Calculated properties

We ran LDA on NaFeAlH6 in P312 and found that its theoretical widest gap near the Fermi level is 0.952 eV and its theoretical gap between filled and empty levels is 0.952 eV.
We ran HSEsol on platinum substituting for vanadium (Pt_{V}) in orthorhombic Ni₃V₂O₈ in Cmce, orthorhombic (1-in-4 replacement) and found that its theoretical widest gap near the Fermi level is 1.520 eV, its theoretical gap between filled and empty levels is 1.520 eV, its net spin moment of the cell is 11 μB and its largest spin moment on one atom is 1.693 μB. Measurements on undoped Ni3V2O8 (Kagome staircase, Cmce) find a band gap of 2.29 eV (single crystal, 300 K, optical absorption).
We ran HSE06 on sulfur substituting for arsenic (SAs) (next to 4 Al) in trigonal GaAl₂AsSb₂ in P3m1, trigonal (1-in-8 replacement) and found that its theoretical widest gap near the Fermi level is 0.326 eV and its theoretical gap between filled and empty levels is 0.000 eV.
When germanium substituting for magnesium (GeMg) in antifluorite Mg₂C (1-in-32 replacement) is calculated with HISS (remark: doubtful), the theoretical widest gap near the Fermi level is 1.620 eV, the net spin moment of the cell is 0.500 μB and the largest spin moment on one atom is 0.032 μB.